Simulation summary

formula & symmetry & case & method & V/N [Å3/atom] & measured \\
\hline
RhPtAgAl & No. 216 & - & r2SCAN-L & 15.4 & - \\
Mg$_{2}$Hg$_{3}$Zn$_{2}$Te$_{7}$ & No. 160 & -0.75% (10-10) biaxial strain & r2SCAN meta-GGA & 32.7 & - \\
YMnPtP$_{2}$ & No. 119 & - & MACE-MPA-0 (machine-learned potential) & 15.4 & - \\
CuInCl$_{4}$ & No. 12 & - & r2SCAN+D3(BJ) & 22.7 & - \\
Al$_{3}$B$_{3}$N$_{4}$As$_{2}$ & No. 156 & - & HSE06 hybrid DFT & 10.9 & - \\
Ba$_{2}$SnPbO$_{6}$ & No. 123 & - & HSE06 hybrid DFT & 14.8 & - \\
CTe$_{2}$ & No. 64 & at p = 0.5 GPa & rVV10 & 31.5 & - \\
CoNi$_{3}$ & No. 139 & - & EAM (force field) & 11.0 & - \\
anatase TiO$_{2}$ & - & -1% [100] uniaxial strain & HSE06 hybrid DFT & 11.3 & unstrained TiO2 (I41/amd): volume = 12.01 Å³/atom (diffraction) \\
NiAl$_{4}$ & No. 87 & +1.2% (001) biaxial strain & EAM (force field) & 14.4 & - \\
ScOI & No. 59 & - & rVV10 & 23.4 & - \\
Mg2Au2Ga & Immm & - & r2SCAN meta-GGA & 18.7 & - \\
MoAs$_{2}$ & No. 12 & +1% (010) biaxial strain & DFT (PBEsol) & 16.8 & unstrained MoAs2 (C2): volume = 16.77 Å³/atom (diffraction) \\
Cd$_{6}$SnO$_{8}$ & No. 225 & at p = 2 GPa & DFT (PBEsol) & 13.5 & - \\
Li$_{2}$Ta$_{2}$SeS$_{3}$ & No. 156 & - & DFT-LDA & 15.4 & - \\
CaMgCu$_{2}$Sb$_{2}$ & No. 164 & - & MACE-MPA-0 (machine-learned potential) & 21.6 & - \\
HgCdSeTe & P-4m2 & Pmm2 order with 33% unlike pairs & r2SCAN meta-GGA & 32.2 & - \\
Pb3CdSe4 & I4/mmm & at 2 GPa & SG4 & 25.9 & - \\
CuBiO$_{2}$ & No. 28 & at p = 10 GPa & rev-vdW-DF2 & 13.0 & - \\
PF$_{3}$ & No. 40 & - & rev-vdW-DF2 & 16.9 & - \\
Rb$_{2}$SrF$_{2}$I$_{2}$ & No. 139 & - & r2SCAN meta-GGA & 32.1 & - \\
MnPd$_{2}$In & No. 139 & - & DFT (PBEsol) & 15.5 & - \\
K$_{2}$SiAsP & No. 46 & - & PET-OMAD-S (machine-learned potential) & 27.9 & - \\
Hf$_{3}$TaC$_{2}$N$_{2}$ & No. 166 & - & DFT (PBEsol) & 11.4 & - \\